{"compound": "Sr2Pd4BiAsP2", "space_group": "Amm2", "method": "DFT (PBEsol)", "calculated VBM–CBM gap [eV]": 0.00}
{"compound": "tin lead sulfide SnPb₂S₃", "space_group": "I4/mmm, #139", "system": "(110)-oriented surface, 8.9 Å film", "method": "HSE06@PBE", "calculated VBM–CBM gap [eV]": 1.16}
{"compound": "IrSbTe(100)", "space_group": "Pca2₁, #29", "system": "12.8 Å film", "method": "HSE06@PBE", "calculated VBM–CBM gap [eV]": 0.63}
{"compound": "rubidium auride(110)", "space_group": "Pm3̄m, #221", "system": "14.8 Å film", "method": "DFT (PBE)", "calculated VBM–CBM gap [eV]": 0.73}
{"compound": "hafnium zirconium selenide Hf₂ZrSe₆", "space_group": "P3̄1m, #162", "system": "freestanding sheet, 1 layer", "method": "HSE06@PBE", "calculated VBM–CBM gap [eV]": 1.26}
{"compound": "GaAlO3", "space_group": "R-3", "method": "r²SCAN+rVV10", "calculated VBM–CBM gap [eV]": 4.82, "expt.": "GaAlO3 (alloy, R-3c): band gap 6.45 eV (film, XPS energy-loss onset)"}
{"compound": "GaPO4", "space_group": "I-4", "method": "r2SCAN meta-GGA", "calculated VBM–CBM gap [eV]": 5.48, "expt.": "GaPO4 (P3121): band gap 7.1 eV"}
{"compound": "Ge₂NI", "space_group": "Pmn2₁, #31", "system": "freestanding sheet, 1 layer", "method": "HSE06@PBE", "calculated VBM–CBM gap [eV]": 1.36}
{"compound": "intermetallic Ni₄CuAuIn₆", "space_group": "Immm, #71", "method": "DFT (PBE)", "calculated VBM–CBM gap [eV]": 0.00}
{"compound": "yttrium aluminum tin germanide Y₂AlSnGe₂", "space_group": "C2/m, #12", "system": "(100)-oriented surface, 20.8 Å film", "method": "DFT (PBE)", "calculated VBM–CBM gap [eV]": 0.00}
{"compound": "Sb₂SeTe₂(010)", "space_group": "Pm, #6", "system": "14.7 Å film", "method": "HSE06 hybrid DFT", "calculated VBM–CBM gap [eV]": 0.73, "expt.": "bulk Sb2SeTe2 (alloy, R-3m): band gap 0.24 eV (300 K, infrared transmission)"}
{"compound": "B₃N₂P(100)", "space_group": "Imm2, #44", "system": "6.9 Å film", "method": "DFT-LDA", "calculated VBM–CBM gap [eV]": 1.39}